CdAl2GeO6 (R3, No. 146) (under +1.5% shear between [1-100] and [11-20]) was studied in HSE06@PBE, where its theoretical band gap equals 4.18 eV.
ZrMoS4 (Cm, No. 8) was studied in GFN1-xTB (tight binding) (remark: doubtful: it relaxed to a cell whose proportions differ from the given one's by over 8%), where its shear modulus (Hill average) equals 18.97 GPa, its Young's modulus (Hill average) equals 50.56 GPa and its Poisson's ratio (Hill average) equals 0.333.
ordered Li9Sn2.5Si1.5 (P3m1, No. 156) was studied in PET-OMat-S (machine-learned potential), where its energy of formation equals -0.31 eV per atom.
Within PBE, NiAs-type PtBi (P63/mmc, No. 194) (remark: without LO-TO splitting) is found to have a top optical phonon of 160 cm⁻¹.
PbSnTe2 (Pmma, No. 51) was studied in r2SCAN, where its longest distance from Sn to its first shell of neighbours equals 3.228 Å.
Within LDA, IrMn (P4/mmm, No. 123) (-1.5% [110] uniaxial strain) is found to have a density of states within about 0.2 eV of the Fermi level of 1.180 states/eV per atom, a mean Fermi velocity of 4.399 10⁵ m/s, a spin polarisation near the Fermi level of -2.18 %, an energy relative to the unstrained cell of 3.549 meV/atom and a uniaxial stress, positive in tension of -6.203 GPa.
Within GFN1-xTB (tight binding), TiO2 (Pnma) (remark: doubtful: it relaxed to a cell whose proportions differ from the given one's by over 8%) is found to have a volume of 14.8 Å³ per atom. Experiment gives TiO2 (P42/mnm) a volume of 10.39 Å³/atom (diffraction).
Within PBE+U, NaAgFe2O3 (P212121, No. 19) is found to have a volume of 13.7 Å³ per atom.